According to PET-MAD-S 1.6 (machine-learned potential), Zn6STe5 (P-4m2) has a VRH shear modulus G of 25.60 GPa, an E_Hill of 65.68 GPa, an elastic stiffness coefficient c11 of 90.20 GPa, an elastic stiffness coefficient c12 of 21.27 GPa, an elastic stiffness coefficient c13 of 39.83 GPa and an elastic stiffness coefficient c33 of 71.53 GPa. According to DFT-LDA, ordered Ge0.5Si0.5O2 (Cmmm) has a VRH shear modulus G of 173.3 GPa, an E_Hill of 433.3 GPa, an isotropic Poisson ratio (VRH) of 0.250, a longitudinal acoustic velocity (polycrystalline average) of 9.871 km/s, a polycrystalline transverse sound velocity of 5.697 km/s and an elastic-constant Debye temperature TD of 921.3 K. At the PET-OMat-S (machine-learned potential) level, CdSnNSb (P3m1) shows a VRH shear modulus G of 15.50 GPa, an E_Hill of 41.94 GPa, an elastic stiffness coefficient c11 of 80.80 GPa, an elastic stiffness coefficient c12 of 29.83 GPa, an elastic stiffness coefficient c13 of 28.89 GPa and an elastic stiffness coefficient c33 of 89.78 GPa. According to SevenNet-l3i5 (machine-learned potential), FeRuCo6Si8 (R3) has a VRH shear modulus G of 72.40 GPa, an E_Hill of 193.8 GPa, an elastic stiffness coefficient c11 of 302.1 GPa, an elastic stiffness coefficient c12 of 151.5 GPa, an elastic stiffness coefficient c13 of 142.9 GPa and an elastic stiffness coefficient c33 of 324.7 GPa. At the PET-MAD-S 1.6 (machine-learned potential) level, KSr2AsCl2 (P-6m2) shows a VRH shear modulus G of 12.09 GPa, an E_Hill of 31.48 GPa, an elastic stiffness coefficient c11 of 42.82 GPa, an elastic stiffness coefficient c12 of 23.84 GPa, an elastic stiffness coefficient c13 of 12.52 GPa and an elastic stiffness coefficient c33 of 55.12 GPa. At the MACE-MPA-0 (machine-learned potential) level, YAlO3 (R32) shows a VRH shear modulus G of 75.18 GPa, an E_Hill of 197.1 GPa, an elastic stiffness coefficient c11 of 305.6 GPa, an elastic stiffness coefficient c12 of 140.6 GPa, an elastic stiffness coefficient c13 of 114.0 GPa and an elastic stiffness coefficient c33 of 234.0 GPa. At the PET-OMAD-S+D3(BJ) (machine-learned potential) level, In5Sb4Bi (R3m) shows a VRH shear modulus G of 19.46 GPa, an E_Hill of 50.54 GPa, an elastic stiffness coefficient c11 of 71.62 GPa, an elastic stiffness coefficient c12 of 29.10 GPa, an elastic stiffness coefficient c13 of 23.97 GPa and an elastic stiffness coefficient c33 of 79.01 GPa. According to PET-OMat-S (machine-learned potential), RbAlO2 (Fd-3m) (on the lattice of CsAlO2) has a VRH shear modulus G of 40.80 GPa, an E_Hill of 104.2 GPa, an elastic stiffness coefficient c11 of 102.6 GPa, an elastic stiffness coefficient c12 of 65.16 GPa, an elastic stiffness coefficient c44 of 68.21 GPa and an isotropic Poisson ratio (VRH) of 0.276. According to GGA-PBEsol, zinc-blende gallium arsenide has a VRH shear modulus G of 43.17 GPa, an E_Hill of 107.2 GPa, an elastic stiffness coefficient c11 of 109.3 GPa, an elastic stiffness coefficient c12 of 49.17 GPa and an elastic stiffness coefficient c44 of 55.02 GPa. In the lab, it shows a shear modulus of 48.8 GPa (zincblende, isotropic polycrystal average), a Young's modulus of 116 GPa, a C11 of 119.1 GPa, a C12 of 53.2 GPa and a C44 of 59.4 GPa (zinc blende, 300 K). According to PET-OMAD-S (machine-learned potential), NaC8 (Fddd) has a VRH shear modulus G of 90.18 GPa, an E_Hill of 218.0 GPa, an isotropic Poisson ratio (VRH) of 0.209, a longitudinal acoustic velocity (polycrystalline average) of 10.91 km/s, a polycrystalline transverse sound velocity of 6.618 km/s and an elastic-constant Debye temperature TD of 989.0 K. At the GGA-PBEsol level, 4H-zinc sulfide (P6_3mc) (relaxed from P63mc polymorph 1) shows a VRH shear modulus G of 33.64 GPa, an E_Hill of 90.67 GPa, an elastic stiffness coefficient c11 of 142.8 GPa, an elastic stiffness coefficient c12 of 82.66 GPa and an elastic stiffness coefficient c13 of 67.68 GPa. Experimentally, ZnS (zinc blende, F-43m) has a Young's modulus of 74.5 GPa. Experimentally, ZnS (β, F-43m) has a shear modulus of 31.2 GPa. According to SevenNet-l3i5 (machine-learned potential), ordered Ta0.5Nb0.5O2 (Cmmm) has a VRH shear modulus G of 69.44 GPa and an E_Hill of 188.6 GPa. According to GGA-PBEsol, HfZrO3Se (Pmm2) has a VRH shear modulus G of 30.49 GPa, an E_Hill of 79.53 GPa, an isotropic Poisson ratio (VRH) of 0.304, a longitudinal acoustic velocity (polycrystalline average) of 3.919 km/s and a polycrystalline transverse sound velocity of 2.080 km/s. At the PBE+D3 level, Na6CdI8 (Fm-3m) shows a VRH shear modulus G of 9.12 GPa, an E_Hill of 22.88 GPa, an elastic stiffness coefficient c11 of 33.67 GPa, an elastic stiffness coefficient c12 of 6.48 GPa and an elastic stiffness coefficient c44 of 6.94 GPa. According to GGA-PBE, ordered HgSe0.5Te0.5 (P-4m2) (remark: doubtful) has a VRH shear modulus G of 11.15 GPa, an E_Hill of 30.44 GPa, an elastic stiffness coefficient c11 of 57.73 GPa, an elastic stiffness coefficient c12 of 22.84 GPa, an elastic stiffness coefficient c13 of 32.65 GPa and an elastic stiffness coefficient c33 of 46.65 GPa. At the SevenNet-0 (machine-learned potential) level, hexagonal magnesium diboride shows a VRH shear modulus G of 72.09 GPa, an E_Hill of 185.4 GPa, an elastic stiffness coefficient c11 of 359.0 GPa, an elastic stiffness coefficient c12 of 127.3 GPa, an elastic stiffness coefficient c13 of 50.60 GPa and an elastic stiffness coefficient c33 of 202.2 GPa. Experimentally, it has a shear modulus of 115.3 GPa (ceramic, resonant ultrasound spectroscopy) and a Young's modulus of 385 GPa (single crystal, 60 mN load, inclusion grains in sintered sample, nanoindentation).